Calculated properties

[vdW-DF] Co2Al5 in P63/mmc, No. 194 (remark: doubtful: it includes the strain energy of another functional's geometry): formation energy = -0.4 eV per atom [expt.: formation enthalpy -290 kJ/mol (experimental value quoted from de Boer et al.)]
[MS0] SrPd2GaSi in P4/nmm, neutral Pd vacancy (4-fold site), 40-atom cell: density of states within about 0.4 eV of the Fermi energy = 0.529 states/eV per atom